Calculated properties

HSE06 gives SnAu₂BaS₄ (I222, orthorhombic) a calculated direct band gap of 1.85 eV.

r2SCAN predicts that Al₂MgTe₄(100) surface (I4̄, tetragonal) has an E_vac − E_VBM of 5.6 eV.

HSE06 predicts that Cd₅Te₄S (R3m, rhombohedral) (carriers: both) has a min[E_VB1(k) − E_VB2(k)] for the top two valence bands near the VBM (HSE06) of 0.15 eV and an averaged effective mass of the heavier carrier type with the HSE06 hybrid functional of 0.36 m_e.

r2SCAN gives TaZr₇N₈ (Fm3̄m, cubic) a crystallographic density D_x of 8.16 g/cm³, a formation energy ΔE_cp relative to the most competing phases of 59 meV atom⁻¹, a cohesive energy (E_coh) of 7.20 eV/atom and a D(E_F) of 0.35 per eV per atom.

HSE06 predicts that Lu₂O₂Te (P3̄m1, trigonal) has a calculated direct band gap of 1.16 eV.

phonons alone in r2SCAN, at 300 K gives W2Tc5Ge2 (I4/mmm) a r2SCAN electron mean free path at 300 K of 4.3 nm.

r2SCAN predicts that Sn₃Th₃La₂B (P6₃/mcm, hexagonal) (remark: the magnetic order is undecided) has a largest local moment of 0.17 μB, a saturation magnetization of 0.00 T, an unsigned degree of spin polarisation at E_F of 0.00 % and an energy gain of the FM state over the most stable alternative spin configuration of -2 meV per magnetic atom.

r2SCAN gives HfPbO₄ (Cmmm, orthorhombic) a crystallographic density D_x of 9.36 g/cm³, a formation energy ΔE_cp relative to the most competing phases of 30 meV atom⁻¹ and a cohesive energy (E_coh) of 5.78 eV/atom.

r2SCAN gives YInTe2 (R-3m) a crystallographic density D_x of 5.59 g/cm³, a formation energy ΔE_cp relative to the most competing phases of 22 meV atom⁻¹ and a cohesive energy (E_coh) of 3.92 eV/atom.

BSE on r2SCAN predicts that Cs₃KNa₂Y₂O₂F₁₀ (C2/c, monoclinic) (element: O) has an E_CBM − E_peak for the first O K-edge XANES peak (BSE) of 5.9 eV and an O K-edge XLD of 17.26 Mb.

r2SCAN gives Mg₇Si₂Bi₂ (Fd3̄m, cubic) a K_0 of 47 GPa.

r2SCAN+rVV10 predicts that Bi₃La₄ (I4/mmm, tetragonal) has a volume per atom of 36 A^3/atom.

r2SCAN gives ZnTe (F4̄3m, cubic) a formation energy of -0.6 eV/atom. As measured, it has a formation enthalpy of -28.1 kcal/mol (298 K).

r2SCAN predicts that chalcopyrite AlLiTe₂ has a magnetization M of 0.0 Bohr magnetons per atom.

r2SCAN gives Mg2RhIrO6 (R3) a largest local moment of 0.67 μB, a saturation magnetization of 0.23 T, an unsigned degree of spin polarisation at E_F of 100 % and an energy gain of the FM state over the most stable alternative spin configuration of 39 meV per magnetic atom.

PBEsol gives AlB2-type TiB₂ (P6/mmm, hexagonal) a resistivity ρ at 300 K of 6 uOhm cm. Experiment gives TiB2 (P6/mmm) a resistivity of 6.6 μΩ cm (single crystal, 298 K, four-point ac impedance).

HSEsol gives BiTlSe₂ (R3̄m, rhombohedral) a calculated direct band gap of 0.39 eV, a crystallographic density D_x of 8.19 g/cm³ and a formation energy ΔE_cp relative to the most competing phases of -47 meV atom⁻¹.

r2SCAN+U gives Fe₂OF₃ (Amm2, orthorhombic) (temperature: 300, grain: 50) a 4-phonon to total scattering rate ratio τ_4ph⁻¹/τ_tot⁻¹ for heat-carrying modes (phonon BTE, r2SCAN+U, 300 K) of 11.5 %, a r2SCAN+U BTE phonon MFP at 50% thermal conductivity accumulation at 300 K of 10.8 nm and a normalised phonon thermal conductivity κ_ph/κ_ph,bulk at grain size d = 50 nm and T = 300 K (r2SCAN+U) of 74 %.

r2SCAN predicts that PtPdS₂ (P4₂/m, tetragonal) has a magnetization M of 0.0 Bohr magnetons per atom.

r2SCAN+rVV10 gives In₄AsP₃(010) surface (Amm2, orthorhombic) a γ_surf of 0.8 J m⁻².

r2SCAN+rVV10 gives Ge₃Te₂Se (P3̄m1, trigonal) a magnetization M of 0.0 Bohr magnetons per atom.

r2SCANh gives Ti₄BiAgBa₂O₁₂ (Amm2, orthorhombic) a calculated SOC-corrected band gap of 3.46 eV, a crystallographic density D_x of 6.35 g/cm³ and a formation energy ΔE_cp relative to the most competing phases of 28 meV atom⁻¹.

Boltzmann equation in r2SCAN+rVV10 predicts that MnPo (F4̄3m, cubic) (temperature: 300) (remark: without scattering by spins) has an average lattice thermal conductivity at 300 K (r2SCAN+rVV10) of 4.29 W/(m·K), a worst-direction phonon thermal conductivity k_ph at 300 K (Boltzmann transport, r2SCAN) of 4.29 W/(m·K) and a highest-to-lowest directional ratio of lattice thermal conductivity κ_l at 300 K obtained by solving the BTE with r2SCAN force constants of 1.00.

r2SCAN predicts that Tc₄VSi₃(100) surface (I4/mcm, tetragonal) has a vacuum work function of 4.6 eV.

r2SCAN, without spin-orbit coupling, over all directions predicts that NaHfCN₃ (Cmme, orthorhombic) has an average electron effective mass of 0.60 m_e.

r2SCAN+U gives Al₂CoBO₆ (Pnma, orthorhombic) a formation energy of -2.6 eV/atom.

r2SCANh gives MgGa(CN₂)₂(OH) (P1, triclinic) a volume per atom of 10 A^3/atom.

r2SCAN gives AlOs₄Si₃(101̄1) surface (R3, rhombohedral) a γ_surf of 2.5 J m⁻².

r2SCAN+rVV10 gives Be₄P₂S (I4̄m2, tetragonal) a crystallographic density D_x of 2.30 g/cm³, a formation energy ΔE_cp relative to the most competing phases of 12 meV atom⁻¹ and a cohesive energy (E_coh) of 4.25 eV/atom.

r2SCAN+rVV10 predicts that Ni₁₀Sm₄As₇ (P6̄, hexagonal) has a crystallographic density D_x of 8.77 g/cm³, a formation energy ΔE_cp relative to the most competing phases of -4 meV atom⁻¹ and a D(E_F) of 0.65 per eV per atom.

r2SCAN gives Hf₂GeSiTe₂ (P4̄m2, tetragonal) a magnetization M of 0.0 Bohr magnetons per atom.

r2SCAN+U, with HSE06's ε∞ predicts that Ti₂Cu₃Na₆GeO₁₂ (P1̄, triclinic) has a static k value of 19.